First-principles data

Ag2CuIn2 in C2/m, -1.5% biaxial strain in the (010) plane by r2SCAN meta-GGA -> cell volume per atom 18.4 Å³/atom
Sn6TeSe in Pmm2, +0.8% biaxial strain in the (010) plane by PET-OMAD-S (machine-learned potential) -> cell volume per atom 28.2 Å³/atom
C10H4N4S4 in P2_1/c, no. 14, at a pressure of 4 GPa by rVV10 -> cell volume per atom 11.0 Å³/atom; vs measured: C10H4N4S4 (P21/c) at ambient pressure: volume 13.06 Å³/atom (291 K, diffraction)
Ta3Au in Cmmm, at 8 GPa by EAM (force field) (remark: doubtful: it relaxed to a cell whose proportions differ from the given one's by over 8%) -> cell volume per atom 17.4 Å³/atom; vs measured: Ta3Au (Pm-3n) at ambient pressure: volume 17.78 Å³/atom (diffraction)
Rh in Fm-3m, +2% biaxial strain in the (110) plane by r2SCAN meta-GGA -> cell volume per atom 14.1 Å³/atom; vs measured: unstrained Rh (Fm-3m): volume 13.75 Å³/atom (diffraction)
orthorhombic iron disilicide, -1.5% (100) biaxial strain by PBEsol0 -> cell volume per atom 11.6 Å³/atom; vs measured: unstrained FeSi2 (Cmce): volume 12.54 Å³/atom (diffraction)
Al3In2N5 in C2/m, no. 12, +2% (001) biaxial strain by GGA-PBEsol -> cell volume per atom 10.4 Å³/atom
Ti3Sr2BaO9 in P4/mmm, no. 123 by rigid-ion Morse (force field) -> cell volume per atom 12.3 Å³/atom
Ta2In in I4/mmm by r²SCAN+SOC -> cell volume per atom 19.1 Å³/atom
TiMg6O8 in Fm-3m, no. 225 by GGA-PBEsol -> cell volume per atom 10.0 Å³/atom
LaFeNb2O7Cl in P4/mmm by PET-OMat-S (machine-learned potential) -> cell volume per atom 15.5 Å³/atom
Tl4Bi3Sb in I4/mmm by r2SCAN meta-GGA -> cell volume per atom 31.2 Å³/atom
PdTa in P4/nmm, no. 129, +1.5% (001) biaxial strain by EAM (force field) -> cell volume per atom 17.2 Å³/atom
Ta3C4 in Immm, no. 71 by GGA-PBEsol (remark: doubtful: the cell's symmetry or starting geometry may have kept it from a lower structure) -> cell volume per atom 10.2 Å³/atom
Hg2Mg2S3Se in R3m, no. 160 by GGA-PBEsol -> cell volume per atom 24.9 Å³/atom
Ni6Fe6CoMn3 in I4mm, no. 107 by MEAM (force field) -> cell volume per atom 11.6 Å³/atom
MgFe2O4 in Imma by rigid-ion Morse (force field) -> cell volume per atom 10.0 Å³/atom; vs measured: MgFe2O4 (P4122): volume 9.98 Å³/atom (diffraction)
PdBa2Se in R-3m, no. 166 by r²SCAN+rVV10 -> cell volume per atom 35.0 Å³/atom
Ni7Re in Fm-3m, no. 225 by r2SCAN meta-GGA (remark: doubtful) -> cell volume per atom 11.0 Å³/atom
SnNiLa in P6_3/mmc, no. 194 by rMS-RPBEl -> cell volume per atom 23.8 Å³/atom
TlMg5Ag4 in P4/mmm, no. 123, +3% (001) biaxial strain by GGA-PBEsol -> cell volume per atom 19.2 Å³/atom
KAuCl4 (potassium chloroaurate) in P2_1/c, no. 14 by GGA-PBEsol -> cell volume per atom 27.8 Å³/atom; vs measured: volume 27.61 Å³/atom (diffraction)
K2CdGeTe4 in I-42m by MACE-MPA-0 (machine-learned potential) -> cell volume per atom 35.8 Å³/atom
Ca2KCsSb2 in P4mm, no. 99 by GGA-PBEsol -> cell volume per atom 40.1 Å³/atom
AlPt2Pd2 in I4/mmm, no. 139, +2% [100] uniaxial strain by EAM (force field) -> cell volume per atom 15.2 Å³/atom
AlAuSiSe4 in I-4, no. 82 by DFT-LDA -> cell volume per atom 22.7 Å³/atom
Al4NiLa2Si2 in I4/mmm, no. 139 by r2SCAN meta-GGA -> cell volume per atom 19.7 Å³/atom
palmierite-type strontium orthovanadate, -0.75% [1-100] uniaxial strain by r2SCAN meta-GGA -> cell volume per atom 14.1 Å³/atom; vs measured: unstrained Sr3V2O8 (R-3m): volume 14.10 Å³/atom (diffraction)
Cu6Ni in R-3m, no. 166 by GGA-PBEsol -> cell volume per atom 11.2 Å³/atom
Ni3V in P6_3/mmc, no. 194 by DFT-LDA -> cell volume per atom 10.4 Å³/atom; vs measured: Ni3V (I4/mmm): volume 11.14 Å³/atom (diffraction)
CdZnNa2As2 in P-4m2, no. 115 by PET-OMat-S (machine-learned potential) -> cell volume per atom 22.8 Å³/atom
GaAl6ScAs8 in P3m1, no. 156 by WC -> cell volume per atom 23.5 Å³/atom